Computed values

Crystal & Space group & Case & lab value & Functional & Remark & Calculated band gap [eV] \\
\hline
InAg3O2 & Cmme & - & - & r²SCAN+D3(BJ) & - & 0.0 \\
orthorhombic calcium manganite & Pnma & antiferromagnetic order between adjacent (001) planes & CaMnO3 (Pnma): band gap 1.55 eV (onset of optical conductivity) & mBJ & - & 2.0 \\
orthorhombic yttrium tantalate & Cmmm & - & YTaO4 (phase not stated): optical gap 5.2 eV (luminescence excitation spectrum) & r²SCAN & - & 3.2 \\
orthorhombic Sn6SSe5 & Amm2 & biaxially strained by -3% in the (001) plane, cell otherwise fixed & - & rev-vdW-DF2 & - & 0.0 \\
tetragonal AgCu11Al4 & P-4m2 & - & - & GGA-PBE & - & 0.0 \\
hexagonal GeSb4Te7 & P-3m1 & +2.4% biaxial strain in the (0001) plane & GeSb4Te7 (amorphous): optical gap 0.5 eV (film, optical transmission) & rVV10 & doubtful: the gap is so narrow that the bands may be crossed or inverted & 0.1 \\
CuAu-ordered AgInSe2 & P-4m2 & - & AgInSe2 (chalcopyrite, I-42d): band gap 1.25 eV & HSE & - & 0.7 \\
monoclinic ordered Sn0.5Ge0.5O & Cm & - & - & LDA & - & 1.5 \\
rocksalt lanthanum phosphide & - & +2.4% shear deformation between [110] and [001] & - & GGA-PBEsol & - & 0.0 \\
β1-Cu3Al & Fm-3m & - & - & GGA-PBEsol & - & 0.0 \\
m-hafnium oxide & - & - & band gap 5.7 eV (monoclinic) & GGA-PBE & - & 4.2 \\
body-centered tetragonal zinc oxide & - & - & ZnO (wurtzite, P63mc): band gap 3.2 eV & HSE06@PBE & - & 2.5 \\
SiO2 & P6422 & +1.6% biaxial strain in the (0001) plane, other dimensions held & unstrained SiO2 (amorphous, fused silica): band gap 9.0 eV (298 K) & HSE06@PBE & - & 7.3 \\
rutile germanium dioxide & - & -0.5% (001) biaxial strain & unstrained GeO2 (rutile, P42/mnm): band gap 4.68 eV (10 K, optical absorption) & HSE06@PBE & - & 3.5 \\
trigonal ordered Cs0.5K0.5Br & P-3m1 & -0.75% (0001) biaxial strain & - & r²SCAN & - & 4.9 \\
β-tin nitride & P63/m & - & Sn3N4 (γ, spinel, Fd-3m): band gap 1.55 eV & GGA-PBE & - & 0.2 \\
trigonal Sn2Ta4C3Ge3 & P3m1 & - & - & GGA-PBEsol & - & 0.0 \\
hexagonal BiVC2 & P63mc & - & - & HSE03 & - & 0.4 \\
pyrochlore Hg2Nb2O7 & - & -0.5% (001) biaxial strain & unstrained Hg2Nb2O7 (Fd-3m): band gap 1.8 eV & HSE06+D3(BJ)-ATM & - & 2.1 \\
SnPtS4 & C2/m & - & - & GW (G0W0 from PBE) & - & 1.4 \\
Ba2CuO3 & Immm & - & - & GGA-PBEsol & - & 0.0 \\
Li13Sn5 & P-3m1 & at 3 GPa & - & AM05 & - & 0.0 \\
tetragonal Sr2NiCoO6 & P4/mmm & -3.6% (100) biaxial strain & - & GGA-PBEsol & - & 0.0 \\
trigonal Al3SbAs2 & P3m1 & lattice fixed to that of Ga3SbAs2 & - & PBE0 & - & 1.9 \\